We ran r²SCAN+rVV10, harmonic on orthorhombic La4ZnTe3 (Cmmm) and found that its lowest r2SCAN vibrational frequency among modes that double the unit cell (negative for an imaginary mode) is 34 cm⁻¹, its maximum Γ-point phonon frequency ω_max (r²SCAN, no non-analytic term correction) is 159 cm⁻¹, its frequency of the lowest-lying optic mode at the Brillouin-zone centre (r²SCAN, imaginary taken as negative) is 56 cm⁻¹, its r2SCAN phonon frequency averaged over all modes is 103 cm⁻¹, its zero-point energy (ZPE) calculated with r2SCAN is 19.2 meV atom⁻¹ and its ratio of upper to lower edge energy of the lowest-energy phonon gap with the r2SCAN meta-GGA (taken as 1 if gapless) is 1.
When tetragonal Fe5Co4 (I4/mmm) is calculated with r2SCAN, the crystal density is 8.34 g/cc, the energy above the convex hull of competing phases is 53 meV atom⁻¹, the cohesive energy is 4.84 eV atom⁻¹ and the density of states at the Fermi level is 0.43 per eV per atom.
When a cubic KAg3S2(110) slab (Fd-3m) is calculated with r²SCAN+rVV10 (remark: perhaps lowered by a distortion), the E_surf is 0.44 J m-2.
We ran HSE06 on monoclinic Mo2SeS3 (P21/m) and found that its computed band gap is 1.37 eV. Measurements on Mo2SeS3 (alloy, P63/mmc) find an optical gap of 1.79 eV (1 layer, photoluminescence).
When alpha-Na2MoO4 is calculated with HSE06, the formation energy from the elements is -2.07 eV atom⁻¹. When it is measured, the formation enthalpy is -1466 kJ/mol (298 K).
When orthorhombic Nb3GaC (Cmcm) is calculated with phonons alone in r²SCAN, at 300 K, the electronic mean free path ℓ at T = 300 K from r²SCAN, with any spin–orbit coupling correction included is 4.2 nm and the intrinsic (phonon-limited) resistivity ρe-ph at T = 300 K (r²SCAN plus SOC correction, if any) is 49.01 micro-ohm cm.
We ran r2SCAN on high-temperature clinoenstatite (MgSiO3) (C2/c) and found that its crystal density is 3.11 g/cc, its energy above the convex hull of competing phases is 7 meV atom⁻¹ and its cohesive energy is 6.03 eV atom⁻¹. As measured, MgSiO3 (enstatite, orthorhombic, Pbca) has a density of 3.2 g/cm³.
We ran r²SCAN+U on MgGeO3 ilmenite and found that its bulk elastic modulus is 188 GPa. In the lab, MgGeO3 (R-3) shows a bulk modulus of 180 GPa (single crystal, high-pressure single-crystal X-ray diffraction).
When delafossite CuFeO2 (R-3m) is calculated with an independent-particle absorption spectrum (r²SCAN+U), the maximum theoretical power conversion efficiency (PCE) of a solar absorber layer 100 nm thick is 20.8 %.
When PrY3Zn2 (P4/mmm) is calculated with r2SCAN, the flat-surface solar absorptance is 42 %, the luminous transmittance in daylight (10 nm film) is 27 %, the plasmonic figure of merit −ε′/ε″ at 633 nm is 0.10, the R(633 nm) is 53 %, the average interband ε2 from 800 to 2500 nm is 33.8 and the spectrally averaged (700–1350 nm) volume-normalised absorption of a small nanosphere in water is 6.2 μm² per μm³.
We ran r2SCAN on wurtz-stannite Ag2CdSiS4 and found that its e-ph coupling parameter for 0.1 doped holes per atom using the r²SCAN functional is 0.49, its r2SCAN logarithmically averaged phonon energy ħω_log at a doping of 0.1 holes per atom is 6.9 meV, its anisotropic Tc at a doping of 0.1 holes per atom (r2SCAN) is 0.8 K and its r2SCAN Tc for p-type doping of 0.1 holes per atom is 0.7 K.
When orthorhombic Sc3PS2 (Immm) is calculated with r2SCAN, the crystal density is 3.52 g/cc, the energy above the convex hull of competing phases is -5 meV atom⁻¹, the cohesive energy is 5.59 eV atom⁻¹ and the density of states at the Fermi level is 0.42 per eV per atom.
We ran r²SCAN+rVV10 on orthorhombic TiV2O4 (Cmmm) and found that its magnetic moment per atom is 0.00 μB per atom.
When monoclinic Li2Ti6O13 (C2/m) is calculated with r²SCANh, the optical dielectric constant is 4.37, the lowest zone-centre optical mode frequency is 112 cm⁻¹ and the highest zone-centre phonon wavenumber with the longitudinal-optical (LO) correction is 992 cm⁻¹.
We ran a learned potential, harmonic, on a structure that the potential relaxed and DFT didn't on monoclinic ZnMo2O7 (P21) and found that its lowest Γ-point optical phonon frequency from a machine-learned potential (negative if imaginary) is 31 cm⁻¹, its lowest phonon frequency at cell-doubling wavevectors from a machine-learning potential (negative if imaginary) is -7 cm⁻¹ and its MLIP maximum phonon frequency is 1012 cm⁻¹.
We ran r2SCAN on tetragonal Mn2SiO4 (I-42d) and found that its magnetic moment per atom is 0.00 μB per atom.
We ran Boltzmann equation in r²SCAN+rVV10 on rhombohedral Bi2MgTe4 (R-3m) and found that its fraction of the phonon thermal conductivity carried by interband tunneling at 300 K (r2SCAN BTE) is 7.88 %, its max/min LTC anisotropy at 300 K (DFT-r2SCAN + BTE) is 3.07, its lattice thermal conductivity along the least conductive direction at 300 K (BTE, r2SCAN) is 0.61 W m⁻¹ K⁻¹ and its ⟨Γ/ω⟩ (phonon BTE, r2SCAN, 300 K) is 3.63 %.
We ran LDA on a monoclinic NdFeGe2(111) slab (P21/m) (treated as non-magnetic) and found that its E_surf is 1.38 J m-2.
When tetragonal CaZr2Ir2 (I4/mmm) (spin-orbit: if heavy) is calculated with the bands' velocities (r²SCAN, with PBEsol's spin-orbit correction), the r2SCAN plasma frequency is 3.38 eV.
When tetragonal NpRh4Zn3 (P4/mmm) is calculated with r2SCAN, the spectral bandwidth of optical hyperbolicity is 0.00 eV, the C*ab is 4, the lightness L* is 76.2, the redness (a*) is 2, the b* (yellowness/blueness) is 3 and the minimum principal-axis plasma energy ħω_p,min is 2.91 eV.
When Mn3Ir (P63/mmc) is calculated with r2SCAN, the crystal density is 10.49 g/cc, the energy above the convex hull of competing phases is 28 meV atom⁻¹, the cohesive energy is 4.54 eV atom⁻¹ and the density of states at the Fermi level is 0.51 per eV per atom. When Mn3Ir (L12 (AuCu3 type), Pm-3m) is measured, the density is 11070 kg/m³.
We ran r2SCAN on the (021) surface of Mg5ZnN4 (Pmmn) and found that its E_surf is 0.95 J m-2.
When the (001) surface of Y2MgGa2 (P4/mbm) is calculated with r2SCAN, the E_surf is 1.42 J m-2.
We ran r2SCAN on a tetragonal Pd5CdP(112) slab (P4/mmm) and found that its WF is 4.80 eV.